How well do first-principles methods describe C16H8F4I2N4 (P-1)?

Volume: calculated: r2SCAN+rVV10 12.13 Å³/atom | measured: 13.42 Å³/atom (100 K, diffraction)